We ran r2SCAN with independent particles and G0W0's gap on rutile tin(IV) oxide (gap: G0W0, wavelength: 589, thickness: 500) and found that its polarization anisotropy of the absorption onset is 0.65 eV, its absorption coefficient at 589 nm is 0.00 per μm, its photovoltaic efficiency limit for an absorber thickness of 500 nm is 0.0 %, its high-frequency dielectric constant ε∞ in the independent-particle approximation is 3.63 and its Abbe number (νd) is 38.0. Measurements on SnO2 (P42/mnm) find an electronic permittivity of 4.05 (average over crystal directions).
When Ti2ErNaO6 [#31] (gap: HSE06, wavelength: 589, thickness: 500) is calculated with r2SCAN with independent particles and HSE06's gap, the polarization anisotropy of the absorption onset is 0.04 eV, the absorption coefficient at 589 nm is 0.00 per μm, the photovoltaic efficiency limit for an absorber thickness of 500 nm is 0.0 %, the high-frequency dielectric constant ε∞ in the independent-particle approximation is 4.89 and the Abbe number (νd) is 21.2.
We ran r2SCAN with independent particles and HSE06's gap on Al2InN3 [#36] (gap: HSE06, wavelength: 589, thickness: 500) and found that its polarization anisotropy of the absorption onset is 0.07 eV, its absorption coefficient at 589 nm is 0.00 per μm, its photovoltaic efficiency limit for an absorber thickness of 500 nm is 1.1 %, its high-frequency dielectric constant ε∞ in the independent-particle approximation is 4.72 and its Abbe number (νd) is 23.3.
We ran r2SCAN with independent particles and HSE06's gap on ScSbTe3 [Pnma] and found that its polarization anisotropy of the absorption onset is 0.18 eV, its high-frequency dielectric constant ε∞ in the independent-particle approximation is 14.67, its photovoltaic efficiency limit for an absorber thickness of 500 nm is 28.0 % and its absorption coefficient at 589 nm is 27.50 per μm.
When TeSe5 [#5] is calculated with r2SCAN with independent particles and HSE06's gap, the polarization anisotropy of the absorption onset is 0.27 eV, the high-frequency dielectric constant ε∞ in the independent-particle approximation is 18.72, the photovoltaic efficiency limit for an absorber thickness of 500 nm is 29.4 % and the absorption coefficient at 589 nm is 35.31 per μm.
When stoiberite (V2Cu5O10) (gap: HSE06, wavelength: 589, thickness: 30) is calculated with r2SCAN+U with independent particles and HSE06's gap, the polarization anisotropy of the absorption onset is 0.20 eV, the absorption coefficient at 589 nm is 0.00 per μm, the photovoltaic efficiency limit for an absorber thickness of 30 nm is 1.42 %, the high-frequency dielectric constant ε∞ in the independent-particle approximation is 4.98 and the Abbe number (νd) is 12.1.
When Cr4Cu3LaO12 [#204] is calculated with r2SCAN+U with independent particles and r2SCAN+U's gap, the polarization anisotropy of the absorption onset is 0.00 eV, the high-frequency dielectric constant ε∞ in the independent-particle approximation is 14.20, the absorption coefficient at 589 nm is 8.01 per μm and the photovoltaic efficiency limit for an absorber thickness of 30 nm is 10.1 %.
We ran r2SCAN with independent particles and HSE06's gap on Al2ScCON [#166] and found that its polarization anisotropy of the absorption onset is 0.04 eV, its high-frequency dielectric constant ε∞ in the independent-particle approximation is 6.00, its photovoltaic efficiency limit for an absorber thickness of 500 nm is 2.9 % and its absorption coefficient at 589 nm is 0.01 per μm.
We ran r2SCAN+rVV10 with independent particles and HSE06's gap on Sn4CaTe5 [#139] and found that its polarization anisotropy of the absorption onset is 0.20 eV, its high-frequency dielectric constant ε∞ in the independent-particle approximation is 33.20, its photovoltaic efficiency limit for an absorber thickness of 500 nm is 15.4 % and its absorption coefficient at 589 nm is 94.97 per μm.
We ran r2SCAN with independent particles and HSE06's gap on chalcopyrite GaInP2 (gap: HSE06, wavelength: 589, thickness: 500) and found that its polarization anisotropy of the absorption onset is 0.02 eV, its absorption coefficient at 589 nm is 0.00 per μm, its photovoltaic efficiency limit for an absorber thickness of 500 nm is 16.1 % and its high-frequency dielectric constant ε∞ in the independent-particle approximation is 8.89.
When chalcopyrite zinc germanium diphosphide is calculated with r2SCAN+rVV10 with independent particles and HSE06's gap, the polarization anisotropy of the absorption onset is 0.07 eV, the high-frequency dielectric constant ε∞ in the independent-particle approximation is 9.93, the photovoltaic efficiency limit for an absorber thickness of 500 nm is 9.6 % and the absorption coefficient at 589 nm is 0.00 per μm. In experiments on ZnGeP2 (I-42d), the electronic permittivity is 10.07 (chalcopyrite).
We ran r2SCAN with independent particles and HSE06's gap on Ag2Al2TeSe3 [C2] and found that its polarization anisotropy of the absorption onset is 0.32 eV, its high-frequency dielectric constant ε∞ in the independent-particle approximation is 6.30, its photovoltaic efficiency limit for an absorber thickness of 500 nm is 14.6 % and its absorption coefficient at 589 nm is 0.00 per μm.